{"formula": "rutile MgF2", "sg": "P42/mnm", "case": "+0.8% uniaxial strain along [110]", "xc": "PBE", "static dielectric constant": 5.5, "experiment": "MgF2 (P42/mnm): static permittivity 5.29 (at 300 K, by the two-fluid substitution method, on a polycrystal)"}
{"formula": "vacancy-ordered double perovskite caesium hexachloromolybdate(IV)", "sg": "Fm-3m, #225", "xc": "PBE", "remark": "doubtful", "largest atomic spin magnetic moment [μ_B]": 1.337}
{"formula": "orthorhombic Al2Mg", "sg": "Cmmm, #65", "xc": "PET-OMat-S (machine-learned potential)", "energy difference ΔE with respect to the I4/mmm ordered configuration [meV atom⁻¹]": -1.225}
{"formula": "tetragonal ZrSnSr2O6", "sg": "P4/mmm, #123", "xc": "PBEsol", "formation energy [eV atom⁻¹]": -2.85}
{"formula": "W5Ge3Si7", "sg": "Fmm2", "case": "+1% uniaxial strain along [100]", "xc": "PET-MAD-S 1.6 (machine-learned potential)", "strain energy E_s [meV atom⁻¹]": 1.676, "axial stress under uniaxial loading (tensile positive) [GPa]": 3.901}
{"formula": "Ga8Se7S", "sg": "P3m1", "xc": "SevenNet-0+D3(BJ) (machine-learned potential)", "G_H [GPa]": 14.54, "E_Hill [GPa]": 36.77, "single-crystal elastic constant C11 [GPa]": 73.20, "single-crystal elastic constant C12 [GPa]": 26.04, "single-crystal elastic constant C13 [GPa]": 7.14, "single-crystal elastic constant C33 [GPa]": 32.94}
{"formula": "rhombohedral Cr2Ti2HfN5", "sg": "R3m, #160", "xc": "SevenNet-l3i5 (machine-learned potential)", "lowest q = 0 optical phonon frequency ν_opt (minus sign if imaginary) [cm-1]": 34.15}
{"formula": "tetragonal copper(II) oxide", "sg": "P4_2/mnm, #136", "xc": "PBEsol", "N(E) within ~0.2 eV of E_F [states/eV per atom]": 1.003}
{"formula": "monoclinic Al2Ga3InN6", "sg": "Cm, #8", "case": "-0.5% (001) biaxial strain", "xc": "PET-MAD-S 1.6 (machine-learned potential)", "strain energy E_s [meV atom⁻¹]": 0.674, "direction-averaged in-plane stress σ_ip (positive for tension) [GPa]": -1.808}
{"formula": "dyscrasite (Ag3Sb)", "sg": "Pmm2, #25", "case": "+2% (100) biaxial strain", "xc": "PW91", "calculated band-gap energy [eV]": 0.00, "experiment": "unstrained Ag3Sb (phase not stated): band gap 0 eV (metallic, no gap)"}
{"formula": "orthorhombic WTiO5", "sg": "Amm2, #38", "xc": "PBE", "cell parameter a [Å]": 3.787, "b-axis length [Å]": 3.825, "unit-cell edge length c [Å]": 12.85, "density [g cm⁻³]": 5.564, "mean nearest-neighbor separation [Å]": 1.896, "d_min(O–first shell) [Å]": 1.824}
{"formula": "hexagonal Sn6Mn6Sc", "sg": "P6/mmm, #191", "case": "AFM, alternating (10-11) planes", "xc": "r2SCAN", "calculated band-gap energy [eV]": 0.00}
{"formula": "FeMnNi", "sg": "Fmm2", "case": "-1% uniaxial strain along [100]", "xc": "PBE", "N(E) within ~0.4 eV of E_F [states/eV per atom]": 1.315, "largest atomic spin magnetic moment [μ_B]": 2.020, "strain energy E_s [meV atom⁻¹]": 0.530, "axial stress under uniaxial loading (tensile positive) [GPa]": -1.572}
{"formula": "monoclinic Sn2Cu3Ag3", "sg": "Pm, #6", "case": "+2% biaxial strain parallel to (100), zero out-of-plane strain", "xc": "PBEsol", "calculated band-gap energy [eV]": 0.00}
{"formula": "InAlSb2", "sg": "Amm2", "case": "+1.5% shear strain between [100] and [010]", "xc": "PBE+D3(BJ)", "remark": "doubtful: it relaxed to a cell whose proportions differ from the given one's by over 8%", "N(E) within ~0.2 eV of E_F [states/eV per atom]": 0.353, "strain energy E_s [meV atom⁻¹]": 0.441, "stress in shear [GPa]": 0.403}
{"formula": "hexagonal diamond elemental silicon", "case": "ε_[0001] = +1.6%, uniaxial", "xc": "modified Tersoff (force field)", "strain energy E_s [meV atom⁻¹]": 3.000, "axial stress under uniaxial loading (tensile positive) [GPa]": 2.996}